DFT (r2SCAN) run on Ru₂Ni (space group No. 139) finished: average volume per atom = 13 A^3/atom
r²SCAN+D3(BJ) run on PtSSe (space group P3m1), at 6 GPa finished: average volume per atom = 17 A^3/atom
DFT (r2SCAN) run on GaAl₃P₃As (space group No. 25) finished: average volume per atom = 21 A^3/atom
DFT (PBEsol) run on rutile-type zirconia finished: average volume per atom = 13 A^3/atom; vs lab value: ZrO2 (P21/c): volume = 11.70 Å³/atom (diffraction)